When MoTi2ZrN4 [No. 160] ((10-10) plane strained biaxially by +3.6%) is calculated with DFT (PBEsol), the DOS within ~0.2 eV of E_F is 0.469 states/eV per atom, the E(ε) − E(0) is 37.17 meV/atom and the mean in-plane stress (negative in compression) is 16.51 GPa.
We ran DFT (PBE) on TiSiC2 [No. 186] and found that its conduction-band effective mass is 0.70 m_0.
We ran DFT (PBE) on VRuLa2O6 [No. 123] and found that its formation enthalpy is -2.4 eV per atom.
When Si2CGe [No. 31] ((001) plane strained biaxially by +1.5%) is calculated with DFT (PBEsol), the DOS within ~0.2 eV of E_F is 0.124 states/eV per atom, the E(ε) − E(0) is 4.124 meV/atom and the mean in-plane stress (negative in compression) is 3.042 GPa.
We ran DFT (PBEsol) on Al3Ga2P2As3 [No. 160] (+2% [1-100] uniaxial strain) and found that its a is 4.005 angstrom, its lattice parameter c is 48.19 angstrom, its crystal density is 3.824 g/cm³, its mean nearest-neighbour distance is 2.408 angstrom, its minimum distance from As to its nearest neighbors is 2.437 angstrom and its longest As–X distance (X = first-shell neighbor) is 2.458 angstrom.
We ran DFT-LDA on SnSi4C [No. 156] and found that its DOS within ~0.2 eV of E_F is 0.187 states/eV per atom.
We ran r2SCAN meta-GGA on zinc-blende SiGe and found that its G_H is 63.85 GPa, its Hill-averaged Young's modulus is 152.9 GPa, its stiffness matrix element C11 is 148.8 GPa, its stiffness matrix element C12 is 52.01 GPa and its stiffness matrix element C44 is 76.88 GPa.
As measured, unstrained WSe2 (P63/mmc) has a static permittivity of 9 (along c). When 2H-WSe2 [P63/mmc] (+1% biaxial strain in the (0001) plane) is calculated with PBE+D3(BJ), the static k value is 13.
When Co3LiO4 [No. 65] (at 20 gigapascals) is calculated with DFT (PBE), the DOS within ~0.2 eV of E_F is 0.518 states/eV per atom, the spin polarization around the Fermi energy is -29.29 % and the largest local magnetic moment (spin contribution) is 1.380 μB.
We ran DFT-LDA on Al2Co [No. 164] (at 4 gigapascals) and found that its calculated band gap E_g is 0.0 eV.
We ran rev-vdW-DF2 on Sn4SSeTe2 [No. 6] and found that its mean Sn-site bond distance (CN = 3) is 2.877 angstrom.
As measured, unstrained BaZr0.5Sn0.5O3 (alloy, Pm-3m) has a band gap of 4.2 eV (UV-vis diffuse reflectance at room temperature). We ran rSCAN on SnZrBa2O6 [No. 123] ((001) plane strained biaxially by +1%) and found that its calculated band gap E_g is 2.8 eV.